Calculated properties

crystal, symmetry, system, experimental value, method, remark, result
orthorhombic LaZr2Pb, Cmcm, on the lattice of LaZr2Sn, -, GGA-PBEsol, -, elastic Debye temperature 178.7 K
tetragonal CaTl2Bi2, I4/mmm, -, -, PET-MAD-S 1.6 (machine-learned potential), -, energy relative to the P63/mmc structure 6.05 meV/atom
tetragonal Sr2Pt4AgSb3, P-4m2, -1.5% uniaxial strain along [001], -, r²SCAN, doubtful, density of states within about 0.2 eV of the Fermi level 0.350 states/eV per atom
orthorhombic Ru3Al2B2, Cmmm, -, -, r2SCAN+SOC, -, volume 11.1 Å³/atom
cubic PdSi, Pm-3m, -, "PdSi (B31, Pnma): band gap 0 eV (a metal, no gap)", HISS, -, calculated band gap 0.00 eV
monoclinic CoGeF4, C2/c, -, -, GGA-PBEsol, -, density 4.559 g/cm³; mean distance to the nearest neighbour 2.030 Å; lattice constant a 7.017 Å; lattice constant b 10.89 Å; lattice constant c 5.106 Å; β of the conventional cell 129.2 °
tetragonal Ca3HfZrO7, I4mm, -, -, WC, -, hole mass (harmonic mean over directions) 1.332 m_e
tetragonal Ti2O, P42/mnm, -, -, r²SCAN, -, volume 12.2 Å³/atom
triclinic CuV2O6, P-1, -, "ordered moment 0.72 μB (for Cu, assuming one of two possible magnetic structures, extrapolated to 0 K, by neutron diffraction, on a powder)", HSE, -, largest spin moment on one atom 0.769 μB
trigonal Ta4Hf5, P-3m1, -, -, GGA-PBEsol, -, volume 19.7 Å³/atom
orthorhombic RbAu2PSe4, I222, "+2.25% biaxial strain in the (001) plane, other dimensions held", -, r2SCAN+SOC, -, calculated smallest direct gap 1.467 eV
orthorhombic NbV5, Cmmm, "-1.5% biaxial strain in the (001) plane, other dimensions held", -, PET-OMAD-S (machine-learned potential), -, "energy relative to the unstrained cell 6.973 meV/atom; mean in-plane stress, positive in tension -5.572 GPa"